Benchmark for C6H8FNO2 (P212121)

Volume. Calculations give 7.79 Å³/atom with r2SCAN+rVV10. Measurements give 8.28 Å³/atom (150 K, diffraction), 8.30 Å³/atom (150 K, diffraction) and 8.22 Å³/atom (150 K, diffraction).